DFT results

MoSeTe (space group R3m), -1.2% biaxial strain in the (0001) plane; LDA; wavenumber of the lowest-lying optical phonon at the Brillouin zone centre (negative if imaginary) 141.3 cm⁻¹
ordered Cd₀.₂₅Hg₀.₇₅Se₀.₂₅Te₀.₇₅ (space group No. 25); RPBE; wavenumber of the lowest-lying optical phonon at the Brillouin zone centre (negative if imaginary) 17.76 cm⁻¹
Sn2GeSeTe2 (space group P-3m1); PET-MAD-S 1.6 (machine-learned potential); wavenumber of the lowest-lying optical phonon at the Brillouin zone centre (negative if imaginary) -51.08 cm⁻¹
InS, two-dimensional (2D) nanosheet; PET-OMat-S (machine-learned potential); wavenumber of the lowest-lying optical phonon at the Brillouin zone centre (negative if imaginary) 35.73 cm⁻¹
WO3 (space group Pm-3m), +1.6% biaxial strain in the (110) plane, other dimensions held; PET-OMat-S (machine-learned potential); wavenumber of the lowest-lying optical phonon at the Brillouin zone centre (negative if imaginary) -268.2 cm⁻¹
vacancy-ordered double perovskite Rb₂PtCl₆; PBEsol; wavenumber of the lowest-lying optical phonon at the Brillouin zone centre (negative if imaginary) 48.63 cm⁻¹; orientationally averaged electronic relative permittivity ε_r,∞ 3.355; long-wavelength index of refraction (isotropic average) 1.832; double refraction (n_e − n_o) 0.000; vs expt.: refractive index = 1.817 (powder, at 589 nm, grain immersion in white light)
BaSrTi2O6 (space group Amm2), +1.2% biaxial strain in the (001) plane; rigid-ion Morse (force field) (remark: doubtful); wavenumber of the lowest-lying optical phonon at the Brillouin zone centre (negative if imaginary) 110.0 cm⁻¹
wurtzite ZnS, +1% (0001) biaxial strain; Stillinger-Weber (force field); wavenumber of the lowest-lying optical phonon at the Brillouin zone centre (negative if imaginary) 86.38 cm⁻¹